{"compound": "InSn", "space_group": "P63/mmc, hexagonal", "system": "under biaxial strain of +1% in the (11-20) plane, other dimensions fixed", "method": "PBEsol", "strain energy per atom [meV atom⁻¹]": 1.765, "average in-plane stress (tensile positive) [GPa]": 0.969}
{"compound": "In2O3", "space_group": "Pnma, orthorhombic", "method": "HSE06@PBE", "calculated band gap [eV]": 0.59, "experimental value": "In2O3 (Ia-3): band gap 2.93 eV (single crystal, photoelectron spectroscopy)"}
{"compound": "NaFeSn2O6", "space_group": "C2/c", "system": "+0.8% biaxial strain in the (001) plane", "method": "r²SCAN", "remark": "not the ground state", "largest single-site spin moment (m_max) [μ_B]": 4.123, "strain energy per atom [meV atom⁻¹]": 0.490, "average in-plane stress (tensile positive) [GPa]": 0.846}
{"compound": "Co5Re3", "space_group": "Pmm2, orthorhombic", "system": "constrained to the Re3Ru5 lattice", "method": "PBEsol", "nearest-neighbor distance averaged over all atoms [Å]": 2.634, "average nearest-neighbor distance at the 12-coordinate Co site [Å]": 2.677}
{"compound": "Al2CS", "space_group": "R-3m", "method": "PBE", "V/N [A^3/atom]": 12.2}
{"compound": "cubic perovskite MnO3Sr", "method": "AM05", "remark": "not the ground state", "largest single-site spin moment (m_max) [μ_B]": 2.361, "experimental value": "ordered moment 2.6 μB (cubic perovskite, for Mn)"}
{"compound": "AgMn4O8", "space_group": "R-3m", "method": "PBEsol", "remark": "doubtful", "electronic DOS in a window of about ±0.4 eV centered on the Fermi energy [states/eV per atom]": 0.327, "spin polarisation of the electronic states near the Fermi level [%]": -96.21}
{"compound": "CuAu-type In0.5Ga0.5As", "system": "uniaxially strained by +3% along [110], zero transverse strain", "method": "PBE", "lowest optical-branch frequency at the BZ center (negative for an imaginary mode) [cm⁻¹]": 61.13}
{"compound": "Ge3N4", "space_group": "P31c, trigonal", "system": "(0001)-plane biaxial strain: +1%", "method": "LDA", "remark": "doubtful", "directionally averaged hole effective mass (harmonic mean) [m0]": 1.351}
{"compound": "Cd2MgSSe2", "space_group": "I-4m2", "method": "r²SCAN", "remark": "without LO-TO splitting", "ω_max(Γ) [cm⁻¹]": 310}
{"compound": "beta-SeSn", "method": "HSE06@PBE", "calculated minimum direct energy gap [eV]": 0.643, "experimental value": "SeSn (orthorhombic layered, Pnma): smallest direct gap 1.06 eV (single crystal, 300 K, spectroscopic ellipsometry)"}
{"compound": "Ge4SnSeTe4", "space_group": "R3m", "method": "PET-OMAD-S (machine-learned potential)", "heat of formation [eV/atom]": -0.17}
{"compound": "Fe2CoNi9", "space_group": "Cmmm", "method": "MACE-MPA-0 (machine-learned potential)", "G_Hill [GPa]": 105.0, "E_Hill [GPa]": 270.7, "ν_VRH": 0.289, "longitudinal sound speed in the polycrystalline material [km/s]": 6.375, "polycrystalline shear wave velocity [km/s]": 3.471, "Debye temperature from elastic constants [K]": 516.8}
{"compound": "Mg2ZnO3", "space_group": "P-3m1", "system": "+3% uniaxial strain along [0001]", "method": "LDA", "electron band mass [m0]": 0.29}
{"compound": "ordered In0.125Ga0.875As", "space_group": "P3m1, trigonal", "method": "PBE0@PBE", "calculated band gap [eV]": 1.64}
{"compound": "tetragonal perovskite KNbO3", "system": "(001)-plane biaxial strain: +1.5%", "method": "MACE-MPA-0 (machine-learned potential)", "strain energy per atom [meV atom⁻¹]": 5.343, "average in-plane stress (tensile positive) [GPa]": 4.182}
{"compound": "Al3As2Sb", "space_group": "I-4m2", "system": "on the lattice of Ga3As2Sb", "method": "PBE", "nearest-neighbor distance averaged over all atoms [Å]": 2.542, "average nearest-neighbor distance at the 4-coordinate Al site [Å]": 2.565}
{"compound": "AlO6Sc3", "space_group": "Pm, monoclinic", "method": "PBEsol", "mean first-shell distance ⟨R⟩ for the Sc site [Å]": 2.080}
{"compound": "Ga3B3N5As", "space_group": "P3m1", "method": "r2SCAN+rVV10", "length of lattice vector a [Å]": 2.807, "c lattice constant [Å]": 17.67, "density [g/cm3]": 5.325, "nearest-neighbor distance averaged over all atoms [Å]": 1.719, "d_min(N–first shell) [Å]": 1.507, "first-shell N bond distance (max.) [Å]": 1.708}
{"compound": "FeMn2Ni9", "space_group": "Cmmm, orthorhombic", "system": "(001)-plane biaxial strain: +2%", "method": "PBEsol", "first-shell Ni bond distance (max.) [Å]": 2.549, "(001) out-of-plane strain [%]": -2.281}
{"compound": "ordered In0.5Ga1.5O3", "space_group": "Cm, monoclinic", "system": "+1.6% [001] uniaxial strain", "method": "GFN1-xTB (tight binding)", "V/N [A^3/atom]": 11.9}
{"compound": "MoReS2Te2", "space_group": "Imm2, orthorhombic", "method": "LDA", "electronic DOS in a window of about ±0.4 eV centered on the Fermi energy [states/eV per atom]": 0.434}
{"compound": "ordered RuGe0.25Si0.75", "space_group": "R3, rhombohedral", "method": "PET-OMat-S (machine-learned potential)", "C44 [GPa]": 74.14}
{"compound": "L12 ScGa3", "space_group": "Pm-3m", "method": "SCAN", "electronic DOS in a window of about ±0.2 eV centered on the Fermi energy [states/eV per atom]": 0.411, "mean Fermi speed [10⁵ m/s]": 6.547}
{"compound": "O5SbTa", "space_group": "Pmc21, orthorhombic", "method": "MACE-MPA-0+D3(BJ) (machine-learned potential)", "remark": "doubtful", "bulk modulus [GPa]": 189}
{"compound": "Cl6CsRbSn2", "space_group": "P4/mmm, tetragonal", "method": "PBE", "directionally averaged hole effective mass (harmonic mean) [m0]": 0.112}
{"compound": "ordered CdS0.5Se0.5", "space_group": "P4/mmm, tetragonal", "system": "(001)-plane biaxial strain: +2%", "method": "PBE", "remark": "doubtful", "electronic DOS in a window of about ±0.2 eV centered on the Fermi energy [states/eV per atom]": 0.100}
{"compound": "CdSc2Te4", "space_group": "I-4, tetragonal", "method": "r²SCAN", "remark": "doubtful", "electron band mass [m0]": 0.57}
{"compound": "Co4Fe3Ni5", "space_group": "Pmm2, orthorhombic", "method": "PBE", "electronic DOS in a window of about ±0.4 eV centered on the Fermi energy [states/eV per atom]": 0.856, "spin polarisation of the electronic states near the Fermi level [%]": -44.41, "largest single-site spin moment (m_max) [μ_B]": 2.744}
{"compound": "hexagonal Mg2Ni", "space_group": "P6222, hexagonal", "method": "EAM (force field)", "remark": "doubtful: it relaxed to a cell whose proportions differ from the given one's by over 8%", "V/N [A^3/atom]": 19.2, "experimental value": "volume 17.17 Å³/atom (diffraction)"}
{"compound": "N2OSr4", "space_group": "I4/mmm, tetragonal", "method": "PBE", "remark": "without LO-TO splitting", "ω_max(Γ) [cm⁻¹]": 421}
{"compound": "Li2O12TlV6", "space_group": "P-3, trigonal", "method": "r²SCAN", "largest single-site spin moment (m_max) [μ_B]": 1.520}